Calculated properties

Th$_2$LiCCl$_2$ [P$\bar{3}$m1] (face: (0 0 1)) was studied in PET-OMat, on slabs that it relaxed and DFT didn't, where its weighted surface energy of the Wulff shape (slabs relaxed by MLIP only) equals 0.43 J/m^2, its area fraction of the dominant facet family in the Wulff shape (slabs relaxed by MLIP only) equals 47 %, its flatness of the Wulff construction from ML-relaxed slabs without DFT relaxation equals 2.28, its elongation ratio of the Wulff construction (ML-potential-relaxed slabs, no DFT relaxation) equals 1, its ECS sphericity from surface slabs optimised with an ML potential alone equals 0.82 and its fraction of the equilibrium crystal shape covered by {001} facets, from slabs relaxed only with a machine-learned potential equals 47 %. Within vdW-DF-cx, WO$_2$I$_2$ (tungsten dioxydiiodide) [I4/mmm] is found to have a crystallographic density D$_x$ of 6.41 g/cm3, a ΔE vs. competing phases of -37 meV/atom and a density of states at the Fermi level of 0.21 per eV per atom. As measured, WO2I2 (monoclinic) has a density of 6.39 g/cm³ (298 K). Within r2SCAN, TaCrSi [Pnma] is found to have a ΔE$_f$ of -0.45 eV per atom. Within DD-r2SCANH with spin-orbit coupling, lanarkite (monobasic lead sulfate) is found to have a difference between the lowest direct and fundamental band gaps (E$_{dir}$ − E$_g$) in DD-r2SCANH of 0.19 eV. Within HSE06+D3, AlCuP$_2$S$_6$ [P$\bar{3}$] is found to have a calculated minimum direct energy gap of 3.34 eV, a crystallographic density D$_x$ of 3.04 g/cm3 and a ΔE vs. competing phases of 5 meV/atom. Within r2SCAN, Nb$_5$Li$_4$KO$_{10}$ [P$\bar{6}$m2] is found to have an atomic volume of 10.1 Å^3/atom. Within r2SCAN+D4, HfNI (hafnium nitride iodide) [R$\bar{3}$m] is found to have a crystallographic density D$_x$ of 8.46 g/cm3. cancrinite-type AlPO$_4$ at 5 bar and 350 K (pure SF$_6$) was studied in VASP (PBE-D3), where its Q$_{ads}$ equals 48.0 kJ/mol and its diffusion barrier equals 1.13 RT. Within r2SCAN, Al$_3$ScO$_6$ [R3] is found to have a crystallographic density D$_x$ of 4.00 g/cm3, a ΔE vs. competing phases of 56 meV/atom and an E$_{coh}$ of 6.57 eV per atom. Within r2SCAN, a PtPdSi(112) slab [Pnma] is found to have a workfunction of 5.09 eV. 10^18.85 cm⁻³ Zn-doped InAs from growth at 900 °C and anion share 0.54 was studied in VASP (PBEsol) (remark: in holes, at the solubility limit), where its doping limit in cm⁻³ (log10) equals 20.60. Sr3Sn4Se7 [C2] was studied in r2SCAN+rVV10, where its atomic volume equals 29.2 Å^3/atom. MoTa [Pm$\bar{3}$m] was studied in r2SCAN+rVV10, where its crystallographic density D$_x$ equals 13.95 g/cm3, its E$_{coh}$ equals 7.37 eV per atom and its density of states at the Fermi level equals 0.56 per eV per atom. Within r2SCAN, Cu$_3$AsS$_4$ [Pmn2$_1$] is found to have a ΔE$_f$ of -0.28 eV per atom. In the lab, it shows a formation enthalpy of -172.2 kJ/mol (powder, 298 K, EMF). Within r2SCAN, PaY$_2$PO$_4$ [R$\bar{3}$m] is found to have a crystallographic density D$_x$ of 6.77 g/cm3, a ΔE vs. competing phases of 38 meV/atom and an E$_{coh}$ of 7.10 eV per atom. Within PBEsol, ⅔ CN + ⅓ SiH3 on the C face of 3C-SiC(111) at +2.5% strain (remark: counted from the hydrogen-terminated face) is found to have an induced surface stress Δσ$_s$ of -4.86 N/m. Within r2SCAN+rVV10, Ag3SI [R3] is found to have a crystallographic density D$_x$ of 6.97 g/cm3, a ΔE vs. competing phases of 21 meV/atom and an E$_{coh}$ of 2.96 eV per atom. In the lab, Ag3SI (β, Pm-3m) shows a density of 6.86 g/cm³ (single crystal, measured density). Within r2SCAN+rVV10, a VLiF$_6$(01$\bar{1}$2) slab [R$\bar{3}$] is found to have a semilocal ionization energy of 10.61 eV and an electron affinity χ from a semilocal functional of 7.00 eV. SiO2: α-quartz with 1 Al, 1 N and 1 H added, and 2 O and 1 Si removed, in charge state +2, structure d4346d was studied in r2SCAN, where its E − E$_{start}$ equals -0.67 eV. Li$_4$Na [R$\bar{3}$m] was studied in LDA, where its ΔE$_f$ equals 0.03 eV per atom. Sc$_2$Pa$_2$CsAs$_5$ [R$\bar{3}$m] was studied in PBE, where its calculated band-gap energy equals 0.00 eV. The (11-21) surface of BaIr3B2 [P6/mmm] was studied in PBE, where its specific surface energy equals 1.28 J/m^2. Within r2SCAN, PbCo$_2$P$_2$ [I4/mmm] is found to have a ΔE$_f$ of -0.23 eV per atom. the NC–Si–NH–Si(NH)–F surface dimer under −1% strain was studied in r2SCAN ΔSCF with a full core hole, where its N 1s XPS peak shift equals -0.90 eV and its Si 2p XPS shift of the left-hand atom equals 1.32 eV. Within r2SCAN+rVV10, a Zn$_2$BO$_4$H(100) slab [P2$_1$] is found to have a specific surface energy of 0.69 J/m^2. Within r2SCAN, VNaF$_6$ [R$\bar{3}$] is found to have a crystallographic density D$_x$ of 2.74 g/cm3, a ΔE vs. competing phases of -100 meV/atom and an E$_{coh}$ of 4.41 eV per atom. Within HSE06, with the vacuum from r2SCAN+rVV10, an InCdIO$_6$(10$\bar{1}$0) slab [P321] is found to have a HSE06 ionization potential of 9.43 eV and a HSE06 electron affinity of the most stable surface of 6.45 eV. The (121) surface of NbRh4 [I4/m] was studied in PBE, where its workfunction equals 4.81 eV. Pt$_2$EuLiP$_2$ [P$\bar{3}$m1] was studied in r2SCAN, where its atomic volume equals 16.9 Å^3/atom. Within HSE (25% exact exchange, 33% in cubic BN) defect energies in mass action, B-doped diamond (C) with a dopant concentration of 10^19.4 cm⁻³, annealed at 575 °C after growth at 1700 °C and a hydrogen pressure of 10^−3 bar (remark: hydrogen from H2 or its compound with the anion, whichever gives it the lower chemical potential; in holes, at the solubility limit) is found to have a doping limit in cm⁻³ (log10) of 18.43. an AuPtBa$_2$(211) slab [Fm$\bar{3}$m] was studied in r2SCAN, where its specific surface energy equals 0.54 J/m^2. an Au$_4$La$_3$Ge$_4$(114) slab [Immm] was studied in RPBE, where its OH adsorption energy (RPBE) equals -1.03 eV, its CO adsorption energy (RPBE) equals -0.50 eV and its OH adsorption energy minus CO adsorption energy using the RPBE functional equals -0.52 eV.